DFT results

Within DFT (PBE), Hf substituting for Ti in rutile TiO2 in P42/mnm (1 in 8) is found to have an a of 4.686 Å, a c of 3.007 Å, an average bond length at the dopant site (6 nearest neighbors) of 2.072 Å and a lattice volume change on a per-atom basis of 3.038 %.

Within r2SCANh, a neutral missing Rb atom in rocksalt rubidium bromide (supercell size: 32 atoms) is found to have a calculated max. energy gap near EF of 5.170 eV, a calculated occupied-unoccupied gap of 0.341 eV and a maximum local spin moment of 0.084 μ_B. In the lab, undoped RbBr (Fm-3m) shows a band gap of 7.7 eV (single crystal).

MgHg3S4 in P3m1 was studied in r2SCAN+D4, where its θD from the mean sound velocity equals 179.7 K.

The (0001) facet of Ag3Cd in P6_3/mmc, no. 194 (d_slab = 4.8 Å) was studied in revPBE (remark: doubtful: it includes the strain energy of another functional's geometry), where its surface energy per unit area equals 0.4 J m⁻².

Within DFT (PBE), Sb substituting for Ge (site 1 of 2) in HfZrGe2O8 in I-4 (1 in 4) is found to have a net spin magnetic moment per cell of 0.975 μ_B and a maximum local spin moment of 0.241 μ_B.

A Cu atom occupying a Ni lattice site in caesium nickel chloride in P6_3/mmc, no. 194 (25% Cu-doped) was studied in DFT (LDA), where its calculated max. energy gap near EF equals 2.599 eV and its calculated occupied-unoccupied gap equals 0.000 eV. As measured, undoped CsNiCl3 (P63/mmc) has an optical gap of 3.51 eV (powder, diffuse reflectance).

Within DFT (r2SCAN), the (100) surface of ε-Cu3Sb in Pmmn (8.6 Å film) is found to have an electron work function of 4.4 eV.

Within PBE+D3(BJ), a (10-10) film of AlAs (about 14 Å thick, with Sb for the outermost As) is found to have an E_vac − E_CBM of 3.7 eV.

The (101) facet of Zr2Ni in I4/mcm, no. 140 (d_slab = 10.0 Å) was studied in DFT (PBEsol), where its electron work function equals 3.6 eV.

Within MACE-MPA-0 (machine-learned potential), Sn2FeTaO6 in Fm-3m, no. 225 (remark: not the ground state) is found to have a highest Γ-point phonon frequency of the simulation cell of 760.5 cm^-1.

Within DFT (LDA), Hf2SeS3 in Cm, no. 8 is found to have a hole effective mass (harmonic mean over directions) of 0.366 m_e.

Within DFT (PBEsol), the (110) facet of calcium boride in Pm-3m, no. 221 (d_slab = 11.7 Å) is found to have a surface energy per unit area of 3.1 J m⁻².

Al3N2P in P3m1, no. 156 was studied in SevenNet-0 (machine-learned potential), where its isotropic shear modulus μ (Hill approximation) equals 50.91 GPa, its isotropic Young's modulus in the Voigt–Reuss–Hill (VRH) scheme equals 134.7 GPa, its single-crystal elastic constant C11 equals 182.5 GPa, its single-crystal elastic constant C12 equals 66.65 GPa, its single-crystal elastic constant C13 equals 96.01 GPa and its single-crystal elastic constant C33 equals 304.3 GPa.

Within DFT (PBEsol), an isolated sheet of MnPSeS2 (remark: not the ground state) is found to have a maximum local spin moment of 3.968 μ_B.

Within DFT (LDA), HfZrTi2Si3Ge in Pm, no. 6 (remark: doubtful: it includes the strain energy of another functional's geometry) is found to have a formation enthalpy of -0.8 eV per atom.

Hf4TiCrN6 in Cmmm, no. 65 was studied in PET-OMat-S (machine-learned potential), where its S-wave velocity of the polycrystalline material equals 3.554 km/s and its θD from the mean sound velocity equals 527.9 K.